1. laurite (ruthenium disulfide), temperature: 300: Boltzmann equation in r2SCAN mean lattice thermal conductivity in r2SCAN at 300 K 29.2 W/(m K), lattice thermal conductivity in its worst direction at 300 K by the Boltzmann equation in r2SCAN 29.22 W/(m K), ratio of the best direction's lattice thermal conductivity to the worst's at 300 K by the Boltzmann equation in r2SCAN 1.00, mean width of the phonons, as a share of their frequency, at 300 K by the Boltzmann equation in r2SCAN 0.30 %, share of the lattice thermal conductivity that is tunnelling between modes at 300 K by the Boltzmann equation in r2SCAN 1.00 % [experimental value: thermal conductivity = 20 W/(m K) (polycrystal, 300 K)]